formula  space group  system  theory  volume [Å³ per atom]  expt.
RuFe3Si4  R3  -0.5% (0001) biaxial strain  GGA-PBEsol  11.2  -
WMoO4  Pnc2  -  GGA-PBEsol  10.8  -
In3GaS4  P3m1  -  PET-OMat-S+D3(BJ) (machine-learned potential)  24.9  -
cubic SrF2  Fm-3m  -1% biaxial strain in the (110) plane  PBE+D3(BJ)+SOC  16.0  unstrained SrF2 (Fm-3m): volume = 15.54 Å³/atom (diffraction)
simple cubic silicon  -  initial symmetry R-3m  optB88-vdW  17.0  Si (Fd-3m): volume = 20.02 Å³/atom (diffraction)
Pt8Ge3Si5  Pm  +0.5% biaxial strain in the (001) plane  SevenNet-l3i5 (machine-learned potential)  16.1  -
Te (tellurium)  P3_121  at a pressure of 4 GPa  GGA-PBEsol  29.1  Te (P3221) at ambient pressure: volume = 33.77 Å³/atom (diffraction)
In4TeSeS2  P3m1  P3m1 chemical order, 0% hetero-pairs  PBE+D3(BJ)  29.2  -
HfSnO4  I41/amd  -  GGA-PBE  13.2  -
K2NiF4-type dicalcium silicate  -  -  GGA-PBEsol  10.6  Ca2SiO4 (P21/c): volume = 12.32 Å³/atom (diffraction)
K2FCl  P4/mmm  -  LDA  23.6  -
Li2SrGeS4  I-42m  -0.8% biaxial strain in the (001) plane  LDA  19.6  unstrained Li2SrGeS4 (I-42m): volume = 20.73 Å³/atom (293 K, diffraction)
Pb2ZrRuO6  Fm-3m  -  RPBE  13.8  -
PtNiGeSi  Pm  at 5 GPa  optB88-vdW  14.3  -
HfWRu2  Pmmm  -  WC  15.7  -
Ta4WN4Cl4  P3m1  -  vdW-DF-cx  16.6  -
Pt  Fm-3m  -  GGA-PBEsol  15.1  volume = 15.09 Å³/atom (diffraction)
2H-SiC  P63mc  +2.4% biaxial strain in the (10-10) plane  GGA-PBEsol  10.8  unstrained SiC (P63mc): volume = 10.34 Å³/atom (diffraction)
Sn7C3Ge4  R3m  -  vdW-DF-C09  23.6  -
Nb2AsP3  Cm  -0.75% [001] uniaxial strain  MACE-MPA-0 (machine-learned potential)  16.4  -
In2GaAsSb2  Pmn2_1  -  LDA  29.6  -
RbPbI2Br  P4/mmm  at 3 GPa  PBE+D3  42.3  -
LiV8O13  P1  -  PBE+U  11.8  -
CuBiSbCl  P3m1  -  PBE+D3(BJ)  29.4  -